{"compound": "rhombohedral PtGe64(10-11) surface", "space_group": "#166", "method": "DFT-PBEsol", "surface energy per unit area [J/m²]": 0.89}
{"compound": "tetragonal Hf3Se2", "space_group": "#139", "method": "DFT (r2SCAN)", "shear modulus μ [GPa]": 40, "Young's modulus [GPa]": 95}
{"compound": "orthorhombic magnesium tetraboride (MgB4)", "space_group": "#62", "system": "(101) face", "method": "DFT (r2SCAN)", "surface energy per unit area [J/m²]": 2.10}
{"compound": "tetragonal CdCuAgSiS4", "space_group": "#82", "method": "an optimally tuned hybrid with spin-orbit coupling", "theoretical bandgap [eV]": 2.51}
{"compound": "monoclinic potassium ditungstate (K2W2O7)", "space_group": "#14", "method": "hybrid DFT (HSE06)", "theoretical min. direct gap [eV]": 4.44, "theoretical energy gap including spin-orbit interaction [eV]": 3.80}
{"compound": "Ca7Ga3N2", "space_group": "Cmmm", "method": "r2SCAN+rVV10", "magnetic moment per atom [Bohr magnetons per atom]": 0.00}
{"compound": "GaAlSb2", "space_group": "R3m", "method": "HSEsol", "theoretical min. direct gap [eV]": 1.04, "ρ_calc [g/cm^3]": 4.97, "energy relative to competing phases [meV/atom]": 3}
{"compound": "face-centered cubic palladium", "system": "spin-restricted", "method": "r2SCAN+rVV10", "E_form [eV/atom]": 0.01}
{"compound": "orthorhombic Nb14S5", "space_group": "#62", "system": "B_{i}", "method": "DFT (r2SCAN)", "binding energy of an extra boron atom to the host lattice [eV]": 0.45, "effective volume of one added boron atom [Å³]": 8.3, "difference in total cell magnetic moment (with minus without one interstitial B atom) [μ_B]": 0.00}
{"compound": "weberite-type TaLa3O7", "system": "Li_{i}", "method": "r2SCAN, against HSE06's band edges", "position of the defect's donor level below E_CBM [eV]": 0.57, "deepest defect transition level, from the nearer of the VBM and CBM [eV]": 0.57}
{"compound": "orthorhombic zirconium digermanide (ZrGe2)", "space_group": "#63", "system": "(021) face", "method": "DFT (r2SCAN)", "remark": "on (021), with the saddle 0.12 eV below the gas", "kinetic barrier to dissociative adsorption of H2O gas with the r2SCAN meta-GGA [eV]": 0.00}
{"compound": "rhombohedral Co15Ti2Y2", "space_group": "#166", "method": "DFT (r2SCAN)", "shear modulus μ [GPa]": 67, "Young's modulus [GPa]": 176}
{"compound": "triclinic Cd3Re(H2PO3)8·4H2O", "space_group": "#1", "method": "DFT (r2SCAN)", "E_form [eV/atom]": -1.36}
{"compound": "Sn24Ge7VTe32", "space_group": "R3m", "method": "r2SCAN+rVV10", "bulk elastic modulus [GPa]": 38}
{"compound": "orthorhombic GaZnBa", "space_group": "#44", "method": "r2SCAN+rVV10", "bulk elastic modulus [GPa]": 32}
{"compound": "La6In2O", "space_group": "Fm-3m", "method": "DFT (r2SCAN)", "average volume per atom [Å^3/atom]": 30.1}
{"compound": "rhombohedral LaB2C(0001) surface", "space_group": "#166", "method": "RPBE", "ΔE_ads of undissociated H2O at the RPBE level [eV]": -0.63}
{"compound": "wolframite-type scandium tantalate", "space_group": "#13", "method": "DFT (r2SCAN)", "surface V_O formation energy [eV]": 6.34}
{"compound": "hexagonal CuBa(0001) surface", "space_group": "#194", "method": "r2SCAN+rVV10", "electron work function [eV]": 2.58, "experiment": "CuBa (P63/mmc): work function 2.5 eV"}
{"compound": "TaMnAl", "space_group": "Imma", "system": "(121) surface", "method": "DFT (r2SCAN)", "r2SCAN molecular adsorption energy of H2O [eV]": -1.08}
{"compound": "triclinic Al16Sr7LiSi16O64", "space_group": "#1", "method": "DFT-PBEsol", "E_form [eV/atom]": -2.99}
{"compound": "alpha-strontium aluminate", "system": "Co_{i}", "method": "DFT (r2SCAN)", "binding energy of an extra cobalt atom to the host lattice [eV]": -4.10, "effective volume of one added cobalt atom [Å³]": 7.8, "difference in total cell magnetic moment (with minus without one interstitial Co atom) [μ_B]": 1}
{"compound": "orthorhombic hafnium carbodiimide (Hf(CN2)2)", "space_group": "#60", "method": "hybrid DFT (HSE06)", "average volume per atom [Å^3/atom]": 16.5}
{"compound": "orthorhombic Ni7GeAs2", "space_group": "#62", "method": "DFT (r2SCAN)", "average volume per atom [Å^3/atom]": 12.2}